We ran DFT (r2SCAN) on gallium on the silver site (Ga_Ag) in phi-AgIn2 (1 in 8) (remark: doubtful: the k-mesh, or the interpolation on it, may be too coarse) and found that its lattice constant a is 6.886 Å and its lattice constant c is 5.702 Å.
When Ir substituting for Hf in AlB2-type HfB2 (space group P6/mmm) (1 in 8) is calculated with DFT (r2SCAN), the lattice constant a is 3.129 Å, the lattice constant c is 3.463 Å, the mean distance from the doped site to its 12 nearest neighbours is 2.538 Å and the change in volume per atom is -0.580 %.
When MgCd4S2Se3 (space group Cm) is calculated with DFT (r2SCAN), the lattice constant a is 7.330 Å, the lattice constant b is 4.232 Å and the lattice constant c is 17.51 Å.
When kesterite-type copper zinc germanium sulfide is calculated with DFT (r2SCAN), the lattice constant a is 5.307 Å and the lattice constant c is 10.53 Å. When it is measured, a = 5.342, c = 10.51 Å (X-ray diffraction).
When germanium on the tellurium site (Ge_Te) in stannite Cu2CdSiTe4 (space group I-42m) (12.5% Ge) is calculated with DFT (r2SCAN), the lattice constant a is 6.084 Å, the lattice constant c is 11.77 Å, the mean distance from the doped site to its 4 nearest neighbours is 2.444 Å and the change in volume per atom is -2.744 %.
We ran DFT (r2SCAN) on Rh3PtAl4 (space group P4/mmm) and found that its lattice constant a is 2.937 Å, its lattice constant c is 12.54 Å, its density is 9.385 g/cm³, its mean distance to the nearest neighbour is 2.591 Å and its shortest distance between two atoms is 2.578 Å.
When CuTiGe (space group P63mc) is calculated with DFT (r2SCAN), the lattice constant a is 4.091 Å and the lattice constant c is 5.935 Å.
We ran DFT (r2SCAN) on oxygen on the nitrogen site (O_N) (site 2 of 4) in Ta2WMo3N4 (space group P4mm) (1 in 16) and found that its lattice constant a is 3.019 Å, its lattice constant c is 12.56 Å, its mean distance from the doped site to its 6 nearest neighbours is 2.249 Å and its change in volume per atom is 0.145 %.
We ran DFT (r2SCAN) on Pd5In (space group R32) and found that its lattice constant a is 4.836 Å and its lattice constant c is 13.89 Å.
When GaSeS (space group P1) is calculated with DFT (r2SCAN), the lattice constant a is 3.783 Å, the lattice constant b is 5.990 Å and the lattice constant c is 7.018 Å.
We ran hybrid DFT (HSE06) on silver on the niobium site (Ag_Nb) in fergusonite yttrium niobate (space group C2/c) (1 in 4) and found that its lattice constant a is 6.895 Å, its lattice constant b is 10.89 Å, its lattice constant c is 5.042 Å, its mean distance from the doped site to its 4 nearest neighbours is 1.972 Å and its change in volume per atom is -0.325 %.
We ran DFT (r2SCAN) on gold on the zinc site (Au_Zn) in zinc-blende ZnS (6.25% Au) and found that its lattice constant a is 5.403 Å, its mean distance from the doped site to its 4 nearest neighbours is 2.455 Å and its change in volume per atom is 0.800 %.
We ran DFT (r2SCAN) on gallium on the lead site (Ga_Pb) in Sr4HgPb2 (space group R-3m) (1 in 8) and found that its lattice constant a is 5.699 Å, its lattice constant c is 27.89 Å, its mean distance from the doped site to its 8 nearest neighbours is 3.446 Å and its change in volume per atom is -0.976 %.
We ran DFT (r2SCAN) on Ta3Ti2V2C7 (space group R-3m) and found that its lattice constant a is 3.078 Å and its lattice constant c is 52.41 Å.
We ran DFT-PBEsol on aluminum on the zinc site (Al_Zn) in CdZnTe2 (space group R3m) (under -3% of biaxial strain in the (0001) plane ({111} on the underlying cubic axes), 1 in 7) and found that its lattice constant a is 4.289 Å, its lattice constant c is 22.68 Å, its mean distance from the doped site to its 4 nearest neighbours is 2.650 Å and its change in volume per atom is 1.236 %.
We ran DFT (r2SCAN) on Sc3NiAu2 (space group P-3m1) and found that its lattice constant a is 4.679 Å, its lattice constant c is 11.56 Å, its density is 8.905 g/cm³, its mean distance to the nearest neighbour is 2.774 Å and its shortest distance between two atoms is 2.713 Å.
We ran DFT (r2SCAN) on W substituting for Cu in Cu2HgSnTe4 (space group I-42m) (1 in 8) and found that its lattice constant a is 6.277 Å, its lattice constant c is 12.56 Å, its mean distance from the doped site to its 4 nearest neighbours is 2.597 Å and its change in volume per atom is 2.154 %.
We ran DFT-PBEsol on WMnNi2 (space group I4/mmm) and found that its lattice constant a is 3.543 Å, its lattice constant c is 7.474 Å, its density is 12.61 g/cm³, its mean distance to the nearest neighbour is 2.505 Å and its shortest distance between two atoms is 2.505 Å.
We ran HSE06+D3 on lead on the tin site (Pb_Sn) (site 4 of 4) in Sn4PtS9Se (space group Cm) (12.5% Pb) and found that its lattice constant a is 22.27 Å, its lattice constant b is 3.658 Å, its lattice constant c is 8.750 Å, its mean distance from the doped site to its 6 nearest neighbours is 2.635 Å and its change in volume per atom is 0.595 %.
We ran DFT (r2SCAN) on LaPdSi (space group P213) and found that its lattice constant a is 6.469 Å.
We ran DFT (r2SCAN) on Ag4InBi (space group F-43m) and found that its lattice constant a is 7.951 Å.
When ruthenium on the molybdenum site (Ru_Mo) in gamma-molybdenum monocarbide (1 in 18) is calculated with DFT (r2SCAN), the lattice constant a is 2.907 Å, the lattice constant c is 2.813 Å, the mean distance from the doped site to its 6 nearest neighbours is 2.182 Å and the change in volume per atom is -0.426 %.
When oxygen on the chlorine site (O_Cl) in RbRuCl6 (space group R-3m) (1 in 24) is calculated with DFT (r2SCAN), the lattice constant a is 9.431 Å, the lattice constant c is 8.507 Å, the mean distance from the doped site to its nearest neighbour is 1.655 Å and the change in volume per atom is -0.998 %.
When antimony on the tantalum site (Sb_Ta) (site 3 of 4) in Ta4MoSe10 (space group Cm) (1 in 12) is calculated with r²SCAN+D3(BJ), the lattice constant a is 5.994 Å, the lattice constant b is 3.434 Å, the lattice constant c is 32.30 Å and the change in volume per atom is 2.001 %.